## TaCu₃S₃Te in R3m, applied [0001]–[11̄00] shear of +1.12%
PET-MAD-S 1.6 (machine-learned potential) results
ΔE vs. the undeformed cell: 0.255 meV atom⁻¹
shearing stress: 0.343 GPa

## Zn₃MgS₂Se₂ in R3m, ε_[0001] = +0.5%, uniaxial
DFT-r2SCAN results
ΔE vs. the undeformed cell: 0.181 meV atom⁻¹
σ (uniaxial, tension positive): 0.528 GPa

## MgTa₂O₆ (magnesium tantalate) in C2/m
DFT-HSE06 results
remark: doubtful: the cells may differ in a second way, such as a distortion that only some of them made, so their differences needn't come from the stated change
theoretical energy gap: 6.2 eV
lab value: MgTa2O6 (P42/mnm): optical gap 4.28 eV (at an unstated temperature, from the absorption edge in transmission, on a single crystal)

## YP₅ (yttrium pentaphosphide) in P2₁/m, +1.6% strain along [010], no Poisson relaxation
DFT-HSE06 results
average distance from each atom to its closest neighbor: 2.300 Å
shortest Y–neighbor distance in the first coordination shell: 2.947 Å
longest Y–neighbour distance in the first coordination sphere: 3.042 Å

## Cu₂Ag₃ in C2/m
DFT-PBEsol results
formation energy per atom: 0.1 eV atom⁻¹

## TaWAl2 in Pm
PET-OMat-S (machine-learned potential) results
formation energy per atom: -0.1 eV atom⁻¹

## AlCuCo in I4mm, ε_[110] = -3.6%, uniaxial
BEEF-vdW results
cell volume per atom: 12 Å^3/atom

## ZrAl3-type Pd3In in I4/mmm, -2% biaxial strain in the (100) plane
DFT-PBEsol results
ΔE vs. the undeformed cell: 8.518 meV atom⁻¹
average of the two in-plane principal stresses (tension taken as positive): -4.606 GPa

## VSr₃AsO₈ in R3m
rev-vdW-DF2 results
cell volume per atom: 14 Å^3/atom

## GaNi₂Ti₃ in P4/mmm
PET-OMat-S (machine-learned potential) results
modulus of rigidity (Hill average): 40.30 GPa
Hill-averaged Young's modulus: 109.5 GPa
elastic modulus C11: 152.5 GPa
elastic modulus C12: 108.5 GPa
elastic modulus C13: 119.0 GPa
elastic modulus C33: 170.9 GPa

## Hf₂N₂S in Immm, ε_[010] = -1.2%, uniaxial
DFT-PBEsol results
cell volume per atom: 16 Å^3/atom

## PdWSi₂ in P4/mmm
DFT-r2SCAN results
formation energy per atom: -0.1 eV atom⁻¹

## Ga₂S₃ (gallium(III) sulfide) in Imm2
HSE03 results
theoretical energy gap: 2.4 eV
lab value: Ga2S3 (monoclinic, Cc): band gap 3.05 eV (single crystal, 300 K, thermoreflectance)

## Ni5AuSn6 in R-3, -2.25% biaxial strain in the (0001) plane, other dimensions held
DFT-HSE06 results
theoretical energy gap: 0.0 eV

## Mg₄P₆As₁₂S in I4̄3m
MACE-MPA-0 (machine-learned potential) results
formation energy per atom: 0.1 eV atom⁻¹

## InAl2P2As in Imm2
DFT-PBEsol results
formation energy per atom: -0.4 eV atom⁻¹